Calculated properties

AM05 run on A15 SiV3, +1.6% strain along [111], no Poisson relaxation finished: calculated bandgap energy = 0.00 eV; vs experiment: unstrained SiV3 (Pm-3n): band gap = 0 eV (a metal, no gap)
DFT-r2SCAN run on CaGe2S3SrTe (Pm, No. 6) finished: density ρ = 3.902 g cm⁻³, mean nearest-neighbor separation = 2.627 Å, lattice parameter a = 7.320 Å, b = 4.073 Å, c-axis lattice parameter = 7.492 Å, β (conventional cell) = 108.9 °
DFT-HSE06 run on Al5InP6 (C222, No. 21), at the lattice parameters of InAl5As6 finished: calculated min. direct gap = 2.504 eV
DFT-r2SCAN run on CsH6InLiRb (P3m1, No. 156) finished: lowest optical phonon frequency at Γ (imaginary shown as negative) = 44.63 cm⁻¹, mean clamped-ion dielectric constant = 3.290, static refractive index n(0) averaged over directions = 1.814, birefringence n_∥ − n_⊥ relative to the optic axis = 0.059
HISS run on CoNi (Pm-3m, No. 221) (remark: without LO-TO splitting) finished: highest-frequency Γ mode without LO–TO splitting = 260 cm⁻¹
DFT-HSE06 run on CuNiZr (I4mm, No. 107) finished: lowest optical phonon frequency at Γ (imaginary shown as negative) = 151.3 cm⁻¹
HISS run on Ag2MgSi2Sr (C2/m, No. 12) finished: calculated bandgap energy = 0.00 eV
DFT (LDA) run on Cs5F2H3 (C2/m, No. 12), -1.2% (001) biaxial strain finished: calculated min. direct gap = 2.485 eV
DFT (LDA) run on Se2Ti (P63mc, No. 186) finished: cell volume per atom = 20.6 A^3/atom; vs experiment: Se2Ti (P-3m1): volume = 21.80 Å³/atom (diffraction)
HSE06+D3 run on H3ISi (Pmn21, No. 31) finished: lowest optical phonon frequency at Γ (imaginary shown as negative) = 24.31 cm⁻¹
rVV10 run on Hf3S4Se2 (P3m1, No. 156) finished: directionally averaged hole effective mass (harmonic mean) = 0.314 m₀, isotropic shear modulus μ (Hill approximation) = 24.54 GPa, Hill-averaged Young's modulus = 60.69 GPa, elastic stiffness constant C11 = 129.3 GPa, elastic stiffness constant C12 = 26.37 GPa
PET-OMAD-S (machine-learned potential) run on alpha-CdO4S, pressure: 4 GPa finished: cell volume per atom = 11.6 A^3/atom; vs experiment: CdO4S (Pmn21) at ambient pressure: volume = 12.12 Å³/atom (diffraction)
DFT-r2SCAN run on Be4Se3S (I4mm) finished: directionally averaged hole effective mass (harmonic mean) = 0.504 m₀
GW (G₀W₀@HSE06) run on AlHSe (P1, No. 1) finished: calculated min. direct gap = 4.371 eV
DFT-r2SCAN run on AuV (P4/nmm, No. 129), pressure: 16 GPa finished: DOS within ~0.2 eV of E_F = 0.572 states/eV per atom, ⟨v_F⟩ = 3.761 10⁵ m/s, spin polarization around the Fermi energy = 24.69 %, maximum atom-resolved spin moment = 0.774 μB
PET-OMat-S (machine-learned potential) run on AgNb8 (I4/mmm, No. 139) finished: isotropic shear modulus μ (Hill approximation) = 37.07 GPa, Hill-averaged Young's modulus = 103.4 GPa, elastic stiffness constant C11 = 225.8 GPa, elastic stiffness constant C12 = 125.7 GPa, elastic stiffness constant C13 = 133.1 GPa, elastic stiffness constant C33 = 230.4 GPa
SevenNet-l3i5+D3(BJ) (machine-learned potential) run on K2CaI3Br (Cm) finished: cell volume per atom = 37.8 A^3/atom
DFT-r2SCAN run on As2B3InP2 (Amm2, No. 38) finished: Debye temperature (elastic) = 488.8 K
DFT-PBEsol run on CuFeN (P4/nmm, No. 129) finished: cell volume per atom = 9.6 A^3/atom
SCAN run on BrCl5Cs2Si (I4mm, No. 107) finished: heat of formation = -1.76 eV per atom
DFT-HSE06 run on AgCu4Zr (F-43m, No. 216) finished: DOS within ~0.2 eV of E_F = 0.416 states/eV per atom
DFT-PBEsol run on Cl3I3In4Na2 (C2, No. 5) (remark: doubtful: the cell and its end members may not have kept one structure) finished: mixing energy relative to NaIn2I3 and NaIn2Cl3 in the Immm structure = -11.99 meV per atom
DFT-r2SCAN run on CuNbO3 (C2/m, No. 12), +0.8% (001) biaxial strain (remark: doubtful) finished: ε_s = 18.2
SOGGA11 run on InSbV6 (Pm-3, No. 200) finished: DOS within ~0.2 eV of E_F = 1.653 states/eV per atom